Computed values

MgO6ReSr2 [Fm-3m] by WC → mean density of states in a window of roughly ±0.2 eV centred on E_F 0.390 states/eV per atom, spin polarization near the Fermi level 61.37 %, largest local magnetic moment (spin contribution) 0.487 Bohr magnetons
Ca3NiReSe7 [I4mm], at a pressure of 4.5 GPa by DFT-r2SCAN → mean density of states in a window of roughly ±0.4 eV centred on E_F 0.514 states/eV per atom
Sr3Co2O5Cl2 [I4/mmm] by DFT (LDA) (remark: doubtful: it includes the strain energy of another functional's geometry) → enthalpy of formation -2.30 eV atom⁻¹
CaSnO3 [R-3], at 12 GPa by DFT-PBEsol → atomic volume 12.4 A^3/atom [lab value: CaSnO3 (R-3) at ambient pressure: volume = 13.29 Å³/atom (diffraction)]
NiCuIn [P3m1] by DFT-r2SCAN → mean density of states in a window of roughly ±0.2 eV centred on E_F 0.494 states/eV per atom
ordered ScGa0.5Al0.5 [Cmmm], +0.8% (100) biaxial strain by DFT-PBE → longest center-to-vertex distance in the Ga coordination polyhedron 3.170 Å, out-of-plane strain ε_⊥ for the (100) orientation -0.696 %
KMnNaSb [P2_1/m] by DFT-PBE → enthalpy of formation -0.06 eV atom⁻¹
O2PbSn [P4mm] by DFT (LDA) → calculated band-gap energy 0.69 eV
AlGaInP3 [Cm], +0.75% (100) biaxial strain by PET-OMat-S (machine-learned potential) → atomic volume 22.8 A^3/atom
LiAgGeS3 [P21], +2% biaxial strain in the (001) plane by DFT-PBE → lattice constant a 6.966 Å, cell parameter along the b axis 6.500 Å, c lattice constant 6.845 Å, D_calc 3.514 g cm⁻³, mean nearest-neighbour distance 2.317 Å, minimum distance from Li to its nearest neighbors 2.449 Å
Mg3SeTe2 [C222] by PET-OMat-S (machine-learned potential) → bulk elastic modulus 42 GPa
potassium tantalate [R-3] by RPBE → atomic volume 16.2 A^3/atom [lab value: KTaO3 (Pm-3m): volume = 12.69 Å³/atom (298 K, diffraction)]
GeNdNi [Pnma] by DFT-PBE → atomic volume 19.2 A^3/atom
CoFeNiPt [Pmm2], +0.8% uniaxial strain parallel to [010] by PET-OMat-S (machine-learned potential) → atomic volume 12.4 A^3/atom
wurtzite mercury telluride, ε_biax = +1.5% in the (11-20) plane, all other strains zero by DFT (LDA) (remark: without LO-TO splitting) → maximum zone-center phonon frequency (no LO-TO splitting) 134 cm^-1 [lab value: HgTe (zinc blende, F-43m): highest zone-centre phonon = 116 cm⁻¹ (film, 1.5 K, resonant Raman scattering)]
LiMg2 [P6_3/mmc] by WC (remark: doubtful) → mean density of states in a window of roughly ±0.2 eV centred on E_F 0.381 states/eV per atom
CaIPSr [Pmm2], at a pressure of 4.5 GPa by DFT-PBE → calculated lowest direct bandgap 1.185 eV
Sb2STe2, sheet by DFT-PBE (remark: doubtful) → conduction band minimum below the vacuum level 4.74 eV
beta-gallium(II) sulfide [P6_3/mmc] by HSE06@PBE → calculated band-gap energy 2.26 eV [lab value: band gap = 2.5 eV]
tin dioxide [P3_121] by PBE0@PBE → calculated band-gap energy 4.13 eV [lab value: SnO2 (tetragonal, P42/mnm): band gap = 3.6 eV]
GeO4Zr [Cmmm] by PBE+U → m_e* 0.32 m_e
AgMo5 [P2/m], -1% uniaxial strain parallel to [001] by MACE-MPA-0 (machine-learned potential) → strain energy per atom 0.987 meV per atom, uniaxial normal stress (compression negative) -1.961 GPa
cubic calcium titanate [Pm-3m] by DFT-PBEsol → softest optical mode frequency at q = 0 (negative if unstable) -136.1 cm^-1, average high-frequency dielectric constant 6.315, static refractive index n(0) averaged over directions 2.513, optical birefringence (extraordinary minus ordinary) 0.000 [lab value: CaTiO3 (Pnma): electronic permittivity = 6 (from n squared); CaTiO3 (perovskite, Pnma): refractive index = 2.38 (at 589 nm, mean index), size of the birefringence = 0.017 (at 589 nm)]
AgFeGe2O6 [C222] by DFT-r2SCAN → largest local magnetic moment (spin contribution) 4.040 Bohr magnetons
titanium orthosilicate [F-43m] by DFT-PBE → atomic volume 20.9 A^3/atom
Ge3V5 [I4/mcm] by PW91 → mean density of states in a window of roughly ±0.4 eV centred on E_F 0.807 states/eV per atom
AsGaPTl [I-4m2] by MACE-MPA-0 (machine-learned potential) → bulk elastic modulus 58 GPa
HfN5Nb2Ta2 [R-3m] by DFT-r2SCAN → mean density of states in a window of roughly ±0.2 eV centred on E_F 0.396 states/eV per atom
ordered Zr0.125Ti0.875Si [Pmmm] by DFT-r2SCAN → mean density of states in a window of roughly ±0.4 eV centred on E_F 0.503 states/eV per atom
AlB3P2Sb2 [Amm2], sheared by +1.8% between the [100] and [010] axes by DFT-PBE → calculated band-gap energy 0.00 eV
sodium hexafluoroarsenate [Fm-3m] by AM05 → atomic volume 16.8 A^3/atom
ilmenite-type magnesium metagermanate [R-3] by SevenNet-l3i5+D3(BJ) (machine-learned potential) → atomic volume 9.9 A^3/atom [lab value: volume = 9.67 Å³/atom (diffraction)]